Within LDA, WMo3O12 (Pm) (+0.5% biaxial strain in the (001) plane) is found to have an electron effective mass of 0.98 m_0.
Within MACE-MPA-0 (machine-learned potential), full-Heusler SnRh2Ni is found to have a formation energy of -0.27 eV/atom.
Within PBEsol, PtNi2Co2Si3 (Pm, No. 6) is found to have a mean density of states in a window of roughly ±0.2 eV centred on E_F of 0.691 states/eV per atom, a DOS spin polarization near E_F of -15.62 % and a maximum spin magnetic moment on a single atom of 0.807 μB.
Within PET-OMat-S (machine-learned potential), Hg3S2Se (P3m1, No. 156) (3 GPa) is found to have a volume of 26.7 Å^3/atom.
Within SevenNet-0 (machine-learned potential), Cu3Pt (Pm-3m, No. 221) (remark: without LO-TO splitting) is found to have a top zone-centre optical mode of 215 cm⁻¹.
Within PBEsol, Zr3Hf2O10 (I4/mmm, No. 139) (biaxial ε_∥ = +2.4%, (001) plane) is found to have a volume of 11.1 Å^3/atom.
layered hexagonal scandium mononitride ([0001] axis strained uniaxially by -3%) was studied in PBEsol0 (remark: doubtful: it includes the strain energy of another functional's geometry), where its strain energy equals 12.41 meV/atom.
Within MACE-MPA-0 (machine-learned potential), Ir2Pt2SiGe3 (Pm, No. 6) is found to have a Hill shear modulus of 67.64 GPa and an E_Hill of 180.3 GPa.
Within LDA, YScAlN3 (P3m1) is found to have a formation energy of -1.86 eV/atom.
Within PBE, Al2Sc3N5 (R-3m, No. 166) ([11-20] axis strained uniaxially by +1.5%) is found to have a volume of 10.4 Å^3/atom.
Within PBEsol, Pt2Si (diplatinum silicide) (P63/mmc, No. 194) is found to have a crystallographic density D_x of 15.87 g/cm^3, a mean distance to the closest neighbouring atom of 2.500 Å, a unit cell dimension a of 4.068 Å, a unit-cell parameter c of 6.106 Å and a mean first-shell distance at the Pt site of 2.787 Å. Measurements on Pt2Si (I4/mmm) find a density of 16.268 g/cm³ (X-ray).
Within PBE+U, LaFeTlO4 (Cmme) is found to have a unit cell dimension a of 5.475 Å, a unit cell dimension b of 5.490 Å and a unit-cell parameter c of 13.21 Å.
Within PBE, TmCu5Co4Sn4 (I4/mcm) is found to have a unit cell dimension a of 8.413 Å and a unit-cell parameter c of 12.50 Å.
Within MACE-MPA-0+D3(BJ) (machine-learned potential), PtSnS4 (P2/m, No. 10) is found to have a volume of 20.5 Å^3/atom.
Within AM05, GeSi3C3Sn (P3m1) (+3% biaxial strain in the (0001) plane, other dimensions held) is found to have a computed electronic band gap of 0.00 eV.
matlockite (PbFCl) (P4/nmm, No. 129) was studied in PBEsol, where its volume equals 19.8 Å^3/atom. When it is measured, the volume is 20.40 Å³/atom (diffraction).
CuPt-ordered GaInP2 (R3m, No. 160) was studied in LDA, where its computed direct gap E_g,dir equals 0.546 eV. In experiments on it, the band gap is 1.85 eV (CuPt-ordered, 298 K, ordered alloy, smallest gap observed).
Within PW91, GeSi3 (P3m1) is found to have a m_h* (harmonic average over directions) of 0.195 m_0.
Within optB86b-vdW, Ta2O5 (tantala) (C2/m, No. 12) ((100) plane strained biaxially by +2%, remaining dimensions unchanged) is found to have an electron effective mass of 0.73 m_0.
Within PBE, InB2P3 (R3, No. 146) is found to have an electron effective mass of 0.38 m_0.
Bi2AlFeO6 (R3) was studied in PBE, where its formation energy equals -1.63 eV/atom.
Within PBE, In4As3Sb (Amm2) (-4.5% biaxial strain in the (001) plane) is found to have a volume of 29.7 Å^3/atom.
GaAlNP (P3m1) (+2% biaxial strain in the (0001) plane, other dimensions held) was studied in PBEsol, where its strain energy equals 9.954 meV/atom and its mean biaxial stress (tension positive) equals 5.131 GPa.
CdZn3S4 (P3m1) (+2% biaxial strain in the (0001) plane) was studied in PBEsol, where its electron effective mass equals 0.15 m_0.